| Compound | Space group | Case | Theory | Result | observed |
|---|---|---|---|---|---|
| AuScSn2O6 | Pmm2 | - | GGA-PBEsol | D_calc 7.086 g cm⁻³; average nearest-neighbour interatomic distance 2.031 Å; length of lattice vector a 3.984 Å; b lattice parameter 8.515 Å; c-axis lattice parameter 3.975 Å; ⟨d⟩ from the Sn site to its 6 NNs 2.076 Å | - |
| hexagonal GaNiNd₃Se₇ | P6₃ | - | GGA-PBE | length of lattice vector a 10.25 Å; c-axis lattice parameter 6.583 Å | a = 10.212, c = 6.407 Å (powder XRD) |
| tetragonal Ni₂Ta | I4/mmm | (100)-plane biaxial strain: +0.75% | EAM (force field) | lowest q = 0 optical phonon frequency ν_opt (minus sign if imaginary) 167.1 cm-1 | - |
| carbon | - | two-dimensional structure, both in-plane lattice constants changed by +1.6% | WC | lowest q = 0 optical phonon frequency ν_opt (minus sign if imaginary) 878.6 cm-1 | - |
| Hf2Ti2Si3Ge | Pm | - | PET-MAD-S 1.6 (machine-learned potential) | B0 135 GPa | - |
| fcc calcium | - | at p = 2 GPa | PET-OMAD-S (machine-learned potential) | cell volume per atom 37 Å^3/atom | Ca (Fm-3m) at ambient pressure: volume 43.93 Å³/atom (298 K, diffraction) |
| orthorhombic Ti₂N₂O | Cmc2₁ | - | GGA-PBE | isotropic shear modulus μ (Hill approximation) 29.43 GPa; Young's modulus E in the Hill approximation 80.48 GPa; Poisson's ratio (Voigt–Reuss–Hill average) 0.367; aggregate compressional wave velocity VP 7.109 km/s; vt (polycrystal) 3.253 km/s | - |
| Ag2TeO3 | C2/m | -3% uniaxial strain along [100], other dimensions held | GGA-PBE | strain-induced change in total energy 1.494 meV per atom; uniaxial stress (+ tensile, − compressive) -0.841 GPa | - |